DFT results

Within MACE-MPA-0 (machine-learned potential), Na2BeSiO4 in Pc is found to have a bulk modulus K of 89 GPa.
Within Tersoff (force field), wurtzite Si0.5Ge0.5 in P63mc (uniaxial [1-100] strain of -2%) is found to have an E(ε) − E(0) of 3.899 meV atom⁻¹ and a uniaxial stress (+ tensile, − compressive) of -2.918 GPa.
AgCu2Au in P3m1 (-1.2% biaxial strain in the (10-10) plane) was studied in DFT (r2SCAN), where its DOS within ~0.2 eV of EF equals 0.276 states/eV per atom and its mean magnitude of the group velocity on the Fermi surface equals 11.82 10⁵ m/s.
Ca2MnNiO5 in Ima2 was studied in PBE+U, where its largest atomic spin magnetic moment equals 3.140 Bohr magnetons.
Cs2LiInCl6 in R-3m (-1.6% (0001) biaxial strain) was studied in PET-OMAD-S+D3(BJ) (machine-learned potential), where its cell volume per atom equals 25.2 Å3/atom. In the lab, unstrained Cs2LiInCl6 (R-3m) shows a volume of 28.02 Å³/atom (diffraction).
Within DFT (PBEsol), a two-dimensional structure of VSeTe (under an in-plane biaxial strain of +1%) is found to have a magnetization M of 0.33 μB/atom.
ordered Sn2.5Ge0.5C2 in R3m was studied in r2SCAN+rVV10, where its cell volume per atom equals 18.0 Å3/atom.
CeSn3 in Pm-3m was studied in PET-OMat-S (machine-learned potential), where its G_VRH equals 29.37 GPa, its modulus of elasticity (Hill average) equals 75.53 GPa, its C11 equals 83.03 GPa, its C12 equals 46.57 GPa, its C44 equals 40.45 GPa and its VRH Poisson's ratio equals 0.286. Experimentally, it has a Young's modulus of 69 GPa (nanoindentation) and a C11 of 81 GPa.
GeBiSbSe4 in I-4m2 (at 6 GPa) was studied in DFT (r2SCAN), where its cell volume per atom equals 24.7 Å3/atom.
Within PET-OMat-S (machine-learned potential), ordered In0.5Ga0.25Al0.25Sb in P3m1 is found to have a ΔEf of -0.11 eV per atom.
Lu2CdS4 thiospinel was studied in PBEsol+D3(BJ), where its bulk modulus K equals 77 GPa.
A two-dimensional structure of NbTe2 (niobium(IV) telluride) was studied in MS2, where its lowest optical phonon frequency at Γ (imaginary shown as negative) equals 105.7 cm^-1.